| Compound | Space group | System | Method | Remark | Calculated Eg^dir [eV] | experiment |
|---|---|---|---|---|---|---|
| Cd2Sn3O8 | C2/m | - | LDA | - | 1.209 | - |
| ordered Sn0.5Ge0.5Se2 | - | 2D sheet | WC | - | 0.422 | - |
| BaCaTi2O6 | Fm-3m | - | HSE03 | - | 2.986 | - |
| PbTi2SnO6 | P4/mmm | pressure: 1.5 GPa | PW91 | - | 1.253 | - |
| YIn2AlN4 | Pmm2 | - | HSE06 | doubtful: the step to a band edge, which was taken from another method's bands, may not hold here | 1.213 | - |
| CaMg2Sb2 | P-3m1 | under biaxial strain of +1.5% in the (0001) plane | GW (G0W0 from PBEsol) | - | 1.673 | - |
| HfSn3O8 | P-42m | - | GW (G0W0 from PBE) | - | 2.886 | - |
| Cu2InGaO4 | P-3m1 | - | GW (G0W0 from PBE) | - | 2.242 | - |
| magnesium germanium nitride (MgGeN2) | R-3m | under biaxial strain of +2% in the (0001) plane | GW (G0W0 from PBE) | - | 3.620 | MgGeN2 (Pna21): band gap 4.28 eV (film, optical transmittance) |
| Zr3Sn3N8 | P-6 | pressure: 10 GPa | r²SCAN | - | 1.400 | - |
| In2Ga2SSe3 | P3m1 | -2% uniaxial deformation along [11-20] | HSE06 | - | 1.375 | - |
| Ge2Si3 | C2/m | - | GFN1-xTB (tight binding) | - | 0.481 | - |
| KBiHf2O6 | C2/m | - | PBE | - | 3.255 | - |
| La2ScAlO6 | Pm | - | PBE | - | 3.961 | - |
| cadmium sulfide (CdS) | P6_3mc | - | HSE06@PBE | - | 1.936 | CdS (sphalerite, F-43m): band gap 2.4 eV |
| WMoS2Se2 | P-6m2 | under biaxial strain of +1.2% in the (0001) plane | LDA | - | 0.577 | WMoS2Se2 (alloy, P63/mmc): optical gap 1.74 eV (nanostructure, UV-Vis absorbance) |